Simulation summary

We ran r2SCAN+rVV10 on Cd2GeO4 (Pnma) and found that its total magnetic moment per atom is 0.00 μB per atom.
We ran r2SCAN+rVV10 on ordered MgSe0.5S0.5 (P-4m2) and found that its equilibrium crystal shape (ECS) elongation is 1, its flatness of the Wulff construction is 1.01, its dominant facet family's share of the equilibrium crystal shape (ECS) area is 67 %, its mean specific surface energy of the Wulff polyhedron is 0.689 J m-2, its ΔEf (5 nm particle) is -1.400 eV per atom and its equilibrium morphology sphericity is 0.90.
We ran r2SCAN+rVV10 on NiSnY (Pnma) and found that its total magnetic moment per atom is 0.00 μB per atom.
We ran r2SCAN on the (10-10) face of Co17Y2 (R-3m) and found that its work function Φ is 4.06 eV.
When LiCd2InS4 (Cm) is calculated with r2SCAN+rVV10, the V/N is 23.8 A^3/atom.
We ran r2SCAN on Li3IrO4 (Cmmm) and found that its theoretical Eg is 0.68 eV.
We ran the study of adsorption in HSE06 (starting from r2SCAN's structures) on the (115) face of HfPt4 (P4/mmm) and found that its adsorption energy E_ads of H at the HSE06 level is -0.89 eV, its adsorption energy E_ads of S at the HSE06 level is -2.03 eV and its HSE06 adsorption energy difference ΔE_H* − ΔE_S* is 1.14 eV.
We ran r2SCAN on breithauptite (NiSb) and found that its oxygen adsorption energy calculated with the r²SCAN functional is 1.23 eV, its carbon adsorption energy calculated with the r²SCAN functional is 3.69 eV and its E_ads(C) − E_ads(O) (r2SCAN) is 2.46 eV.
We ran HSE06 on CsSmTe3Zn (Cmcm) (remark: 4f levels left out) and found that its theoretical minimum direct band gap is 2.07 eV and its theoretical E_gap with SO coupling is 1.79 eV.
We ran r2SCAN on Er2Sn4Zr3 (P6_3/mcm) and found that its modulus of rigidity (G) is 55 GPa and its Young modulus is 137 GPa.
We ran r2SCANh on Ga2MgN4Sn (I-42m) and found that its enthalpy of formation is -0.54 eV per atom.
We ran PBEsol on TaV5C6 (C2/m) and found that its density is 7.68 g/cc, its decomposition energy (negative if stable) is 85 meV per atom and its density of states at the Fermi energy is 0.49 per eV per atom.
We ran r2SCAN, against HSE06's band edges on interstitial Cl in Ag3NSeO3 (R3c) and found that its acceptor charge transition level referenced to the VBM is 0.90 eV and its ionisation energy of the defect's deepest level with respect to the closer band edge is 0.90 eV.
When the (101) face of CuInTi2 (P4/mmm) is calculated with r2SCAN+rVV10, the work function Φ is 4.09 eV.
When BiGaSn2 (I-42d) is calculated with r2SCAN, the density is 6.32 g/cc, the decomposition energy (negative if stable) is 49 meV per atom, the cohesive energy (E_coh) is 2.85 eV per atom and the density of states at the Fermi energy is 0.09 per eV per atom.
When the (110) face of thortveitite-type As2Ca2O7 is calculated with r2SCAN, the ionization energy is 6.97 eV.
When a neutral Se vacancy in Bi4GeSe7 (P-3m1) is calculated with r2SCAN+rVV10, the vacancy-induced Δμ_tot is 0.00 Bohr magnetons.
When zircon-type O4ScV is calculated with HSE06, the theoretical Eg is 4.25 eV. As measured, it has an optical gap of 3.49 eV (77 K, lowest band of the luminescence excitation spectrum).
When CsO12P3Zr2 (R-3c) is calculated with r2SCAN, the theoretical minimum direct band gap is 5.20 eV.
We ran HSE06 on Ca6FNSn2 (Fm-3m) and found that its theoretical minimum direct band gap is 0.61 eV and its theoretical E_gap with SO coupling is 0.49 eV.
When the (111) surface of Sb3Te (Cmcm) is calculated with r2SCAN+rVV10 (remark: perhaps lowered by a distortion), the surface energy γ is 0.36 J m-2.
We ran r2SCAN on a neutral Zn vacancy in Zr2ZnN (Cmcm) (Zn-rich) and found that its formation energy E_f is 2.24 eV.
We ran r2SCAN on tetragonal spinel Cu2GeO4 and found that its enthalpy of formation is -1.18 eV per atom.
We ran r2SCAN (on a learned potential's structures, which DFT didn't relax again where its forces were small, with any size correction from that potential's own relaxations) on CaGeO5Zr (P-1) and found that its interstitial Cu migration barrier along the lowest-energy path is 0.519 eV.